Simulation summary

At the DFT (PBEsol) level, CuMnSb (I-4m2) (uniaxial strain ∥ [100]: -1.5%) shows a net moment of 0.00 μB per atom. In experiments on unstrained MnB (Pnma), the saturation moment per atom is 0.9182 μB (powder, magnetometry). At the PW91 level, β-manganese monoboride (uniaxial strain ∥ [100]: +2%) shows a net moment of 0.94 μB per atom. According to DFT-LDA, Ba2RuSnO6 (P4/mmm) (remark: doubtful) has a net moment of 0.00 μB per atom. At the AM05 level, MnCoTe2 (Pmma) (-2% biaxial strain parallel to (001)) shows a net moment of 0.57 μB per atom. At the DFT (PBEsol) level, Fe3Co2Pd (Cmmm) (with the lattice vectors of Fe3Co2Ni) shows a net moment of 2.01 μB per atom. Experimentally, NiPt (disordered, Fm-3m) has a saturation moment per atom of 0.25 μB (disordered, vibrating sample magnetometer). According to DFT (PBE), NiPt (P3m1) (spin-polarized, FM) has a net moment of 0.49 μB per atom. At the DFT (PBEsol) level, Fe2Ni (I4/mmm) (under 1.5 GPa pressure) shows a net moment of 1.77 μB per atom. According to PBE+U, K2Mn2CoO4 (C2/c) has a net moment of 0.00 μB per atom. According to r2SCANh, tolbachite (CuCl2) (C2/m) has a net moment of 0.00 μB per atom. At the revPBE level, FeCoPdAu (Pmmm) shows a net moment of 1.30 μB per atom. At the WC level, Mn2Co2N (P4/mmm) (+2% (110) biaxial strain, out-of-plane dimension fixed) shows a net moment of 1.35 μB per atom. At the optB86b-vdW level, Co2ZrSnH6 (Amm2) (spins ferromagnetic) shows a net moment of 0.03 μB per atom. As measured, unstrained IrMnSb (C1_b half-Heusler, F-43m) has a saturation moment per atom of 1.27 μB. At the TPSS level, half-Heusler IrMnSb (F-43m) (uniaxial strain ∥ [001]: +2.4%) shows a net moment of 1.02 μB per atom. At the HSE06 hybrid DFT level, Ba2HfMnO6 (P4/mmm) (remark: not the ground state) shows a net moment of 0.30 μB per atom. At the RPBE level, MoFeIr2B2 (Pmn21) (+2% biaxial strain parallel to (010)) shows a net moment of 0.36 μB per atom. At the DFT (PBEsol) level, Fe4CoNi (Amm2) shows a net moment of 2.17 μB per atom.